Benchmark for ErTiSi (P4/nmm)

Lattice constant a: calculated: DFT-PBEsol 3.982 Å | expt.: 4.003 Å (powder X-ray diffraction)
Lattice constant c: calculated: DFT-PBEsol 7.528 Å | expt.: 7.48 Å (powder X-ray diffraction)